Computed values

DFT (r2SCAN) predicts that GdO16RbSn12Sr2 (P1) has a formation energy of -1.77 eV/atom.

DFT (r2SCAN) gives Al6Co8LiSi2Sr2 (P4/mmm) a density of 4.95 g/cm³, an energy above competing phases of 33 meV/atom, a cohesive energy of 4.33 eV/atom and a states at Fermi level of 0.26 per eV per atom.

DFT (r2SCAN) gives the (111) surface of Fe3Ge (Pm-3m) a surface energy of 1.79 J/m2.

HSE06+D3 gives AgBeCuSiTe4 (Pc) a calculated least direct gap of 2.00 eV, a calculated band gap with spin-orbit coupling of 1.48 eV, a density of 5.92 g/cm³ and an energy above competing phases of 3 meV/atom.

hybrid DFT (HSE06) gives B-O5Ta2 a calculated least direct gap of 4.92 eV, a density of 8.73 g/cm³ and an energy above competing phases of 9 meV/atom. In experiments on O5Ta2 (Amm2), the band gap is 4.0 eV (powder, diffuse reflectance). In experiments on O5Ta2 (phase not stated), the density is 8.2 g/cm³ (given as specific gravity).

ensemble Monte Carlo (on r²SCAN's valleys corrected by HSE06) predicts that ScGa4N5 (Cmc21) (bands: hse06, direction: fastest, kelvin: 300, field: 100, length: 50) has a mean velocity of electrons over their first 50 nm at 100 kV/cm of 1.73 10⁷ cm/s and an electron mobility along the field by Monte Carlo of 1000 cm²/(V s).

DFT (r2SCAN) predicts that As2Ni4Y (P42/mnm) has a density of 8.10 g/cm³, an energy above competing phases of 9 meV/atom, a cohesive energy of 4.71 eV/atom and a states at Fermi level of 0.73 per eV per atom.

DFT (r2SCAN) predicts that IrLa2Ni2 (Cmce) has a volume of 19.8 Å³/atom.

DFT (r2SCAN) predicts that CGaGeTiV (Pnma) has a formation energy of -0.57 eV/atom.

the study of doping limits (r²SCAN, against HSE06's band edges) gives luzonite-type In0.75Ga0.25As (P-43m) a p-type doping limit above the valence-band top of -0.55 eV and a n-type doping limit below the conduction-band bottom of -1.07 eV.

DFT (r2SCAN) gives B2Cd2Rh5Si (P4/mbm) a bulk modulus of 225 GPa.

r²SCAN+rVV10 predicts that ordered Mg0.5Cd0.5Te0.75Se0.25 (C2) has a magnetic moment of 0.00 μB/atom.

DFT (r2SCAN) predicts that the (110) facet of B2HoNi2 (C2/c) (without spin polarization) has a surface energy of 2.07 J/m2.

DFT (r2SCAN) gives BaSrIrTaO6 (F-43m) a formation energy of -2.67 eV/atom.

DFT (PBEsol) predicts that the (0001) facet of Au2CsLuSb2 (P63/mmc) has a surface energy of 0.30 J/m2.

r²SCAN+rVV10, against HSE06's band edges predicts that interstitial H in Be3Te4Zn (P3m1) has a defect's donor level, below the conduction-band bottom of 2.15 eV, a defect's acceptor level, above the valence-band top of 0.44 eV, a defect's deepest level, from the nearer band edge of 0.44 eV and a formation energy of interstitial H⁺ at the valence-band top of 1.73 eV.

hybrid DFT (HSE06) gives Na5SbO5 (C2/c) a calculated band gap of 3.40 eV.

the study of a defect (r²SCAN+rVV10, against HSE06's band edges) gives Mg replacing Bi in Bi2Se6Sr3 (R-3m) a defect's formation energy in mid-gap, under the growth that favours it of 0.52 eV.

r²SCAN+rVV10 predicts that Cd6SnSe4S4 (P-42m) has a calculated band gap of 1.31 eV.

DFT (r2SCAN) gives the (011) facet of ordered Ba0.5Ca0.5Sn (Pmn21) a surface energy of 0.56 J/m2.

r²SCAN+rVV10 gives the (0001) facet of BiO6Ru2 (P-31m) a surface energy of 0.85 J/m2.

strained cells' stresses (r²SCAN+rVV10) predicts that orthorhombic GeS (Pnma) (temperature: 300, carriers: holes, doping: 19) has a longitudinal modulus, as AMSET was given it of 62 GPa.

r²SCAN+rVV10 gives the (011) surface of CaAs2 (P21/m) a surface energy of 0.71 J/m2.

DFT (r2SCAN) predicts that La4Ni3Os (Pmm2) has a bulk modulus of 53 GPa.

revTPSS gives In4MgN4Ni14Sb (P21/m) a density of 8.68 g/cm³ and a states at Fermi level of 0.37 per eV per atom.

DFT (r2SCAN) predicts that GaLu2Pt (Fm-3m) has a formation energy of -0.96 eV/atom.

DFT (r2SCAN) gives Ag16Hg6LiO32RuSi8 (P1) a density of 7.06 g/cm³, an energy above competing phases of 106 meV/atom and a cohesive energy of 4.17 eV/atom.

DFT (r2SCAN) predicts that ordered CaHf0.5Zr0.5O3 (P21/c) (remark: without LO-TO splitting) has a highest zone-center phonon of 783 cm-1.

DFT (r2SCAN) gives CuNi40IrTe32 (Pm) (remark: the magnetic order is undecided) a magnetic moment of 0.07 μB/atom.

r²SCAN+D4 predicts that Sb8Te3 (R-3m) has a magnetic moment of 0.00 μB/atom.

r²SCAN+rVV10 predicts that Ba3Ge5Si (P31m) has a density of 5.46 g/cm³, an energy above competing phases of 19 meV/atom, a cohesive energy of 4.13 eV/atom and a states at Fermi level of 0.13 per eV per atom.

derived from HSE06, and from the study of doping limits (r²SCAN, against HSE06's band edges) gives Ba2GaS5Sm (Ima2) a span between the two doping limits of 0.91 eV.